{"compound": "NTi2Zn MAX phase", "method": "HISS", "lowest zone-center optical phonon frequency (negative if imaginary) [cm⁻¹]": 89.44}
{"compound": "Cs3NbO9Ta2", "space_group": "#65", "method": "GGA-PBEsol", "lowest zone-center optical phonon frequency (negative if imaginary) [cm⁻¹]": -327.7, "mean high-frequency relative permittivity": 6.736, "n∞ (orientational average)": 2.595}
{"compound": "HfNbSn", "space_group": "#107", "method": "PET-OMat-S (machine-learned potential)", "lowest zone-center optical phonon frequency (negative if imaginary) [cm⁻¹]": 140.0}
{"compound": "CdMn4Nb", "space_group": "#216", "system": "using the NbMn4In cell parameters", "method": "r²SCAN", "lowest zone-center optical phonon frequency (negative if imaginary) [cm⁻¹]": -67.25}
{"compound": "1T-platinum diselenide", "method": "rVV10", "lowest zone-center optical phonon frequency (negative if imaginary) [cm⁻¹]": 151.2}
{"compound": "HfTiMo2", "space_group": "Fm-3m", "method": "GGA-PBEsol", "lowest zone-center optical phonon frequency (negative if imaginary) [cm⁻¹]": 144.1, "electron-phonon mass enhancement parameter λ": 1.418, "electronic mean free path ℓ at room temperature [nm]": 2.049}
{"compound": "Al3As6Ga4N", "space_group": "#160", "system": "using the Ga4Al3NP6 cell parameters", "method": "r²SCAN", "lowest zone-center optical phonon frequency (negative if imaginary) [cm⁻¹]": 35.08}
{"compound": "Au2CuInPd", "space_group": "#156", "method": "SevenNet-0 (machine-learned potential)", "lowest zone-center optical phonon frequency (negative if imaginary) [cm⁻¹]": 24.66}
{"compound": "CGeSi6", "space_group": "#160", "method": "SevenNet-0 (machine-learned potential)", "lowest zone-center optical phonon frequency (negative if imaginary) [cm⁻¹]": 84.00}
{"compound": "CSn7", "space_group": "#25", "method": "HSE", "lowest zone-center optical phonon frequency (negative if imaginary) [cm⁻¹]": 37.62}
{"compound": "Pb3Se2Te", "space_group": "#164", "method": "r²SCAN", "lowest zone-center optical phonon frequency (negative if imaginary) [cm⁻¹]": 20.79}
{"compound": "InOSn3", "space_group": "#221", "system": "+1% equibiaxial strain in (001)", "method": "SevenNet-l3i5 (machine-learned potential)", "lowest zone-center optical phonon frequency (negative if imaginary) [cm⁻¹]": -266.4}
{"compound": "N6Zn", "space_group": "#14", "system": "+1% equibiaxial strain in (001)", "method": "rVV10", "lowest zone-center optical phonon frequency (negative if imaginary) [cm⁻¹]": 29.72}
{"compound": "Li2BaCaAs2", "space_group": "P-3m1", "system": "on the lattice of Li2BaCaP2", "method": "GGA-PBEsol", "lowest zone-center optical phonon frequency (negative if imaginary) [cm⁻¹]": 82.48}
{"compound": "half-Heusler AuScSn", "space_group": "#216", "system": "under 1.5 GPa pressure", "method": "GGA-PBEsol", "lowest zone-center optical phonon frequency (negative if imaginary) [cm⁻¹]": 157.7, "mean phonon thermal conductivity κph at a temperature of 300 K [W m⁻¹ K⁻¹]": 12.44, "mean κ_lat of the monoisotopic crystal at room temperature [W m⁻¹ K⁻¹]": 12.56, "measured": "AuScSn (F-43m) at ambient pressure: thermal conductivity 11 W/(m K) (polycrystal, 295 K, less the electrons' part, flash diffusivity with Dulong-Petit heat capacity)"}
{"compound": "Cu2HgPbS4", "space_group": "I-42m", "system": "at 1 GPa", "method": "SevenNet-0 (machine-learned potential)", "lowest zone-center optical phonon frequency (negative if imaginary) [cm⁻¹]": 35.92}